First-principles data

Si₂CGe (space group I4̄2d), +2% biaxial strain in the (001) plane, other dimensions held by DFT (PBEsol) → computed min. direct gap 0.252 eV
Ag₄OS (space group P4̄3m) by r2SCAN meta-GGA (remark: without LO-TO splitting) → ω_max(Γ) 505 1/cm
AgIrMoNb (space group Pmm2), on the lattice of WMoIrAg by rSCAN → DOS near EF (about ±0.2 eV) 0.697 states/eV per atom, mean Fermi speed 4.030 10⁵ m/s
spinel cadmium chromium sulfide, spins alternating (001) planes by DFT (PBEsol) → maximum local spin moment 2.552 μ_B, energy difference ΔE relative to the ferromagnetically initialised solution 43.59 meV per Cr atom; vs lab value: CdCr2S4 (normal cubic spinel, Fd-3m): ordered moment = 3 μB (single crystal, for Cr, 2 K, SQUID magnetometry)
Mn₂Y₂O₇ (space group Fd3̄m), -0.75% uniaxial strain along [001] by DFT (PBEsol) → cell volume per atom 11 Å^3/atom; vs lab value: unstrained Mn2Y2O7 (Fd-3m): volume = 11.03 Å³/atom (diffraction)
MoTiSr₃O₇ (space group I4mm) by r2SCAN meta-GGA (remark: doubtful: it includes the strain energy of another functional's geometry) → formation energy per atom -3.1 eV per atom
hcp Co (space group P63/mmc) by DFT (PBE) → net magnetization 1.6 Bohr magnetons per atom; vs lab value: saturation moment per atom = 1.72 μB (extrapolated to 0 K)
Pb₂SnSi₃Ge₆ (space group P31m), -1.6% biaxial strain in the (0001) plane by r2SCAN meta-GGA (remark: without LO-TO splitting) → ω_max(Γ) 362 1/cm